Calculated properties

r2SCAN+SOC run on MgScPtAu intermetallic in F-43m, (1 1 0) surface plane, film thickness 6.9 Å finished: density of states within about 0.2 eV of the Fermi level = 0.561 states/eV per atom
WC run on ordered Cd0.5Zn0.5S in Pmm2, point defect Se_S (next to 4 Cd), 1-in-12 replacement (remark: doubtful: it includes the strain energy of another functional's geometry) finished: substitution energy = 0.26 eV
r2SCAN+rVV10 run on BaMn2Bi2 intermetallic in I4/mmm (remark: not the ground state) finished: density of states within about 0.4 eV of the Fermi level = 0.537 states/eV per atom, spin polarisation near the Fermi level = -43.97 %, largest spin moment on one atom = 4.514 μB [measured: ordered moment 3.83 μB (ThCr2Si2-type, single crystal, for Mn, 4 K, single-crystal neutron diffraction)]
HISS run on La2Cu3Ga4Al in P-4m2, Hf substituting for La, 1 in 8 finished: density of states within about 0.4 eV of the Fermi level = 0.337 states/eV per atom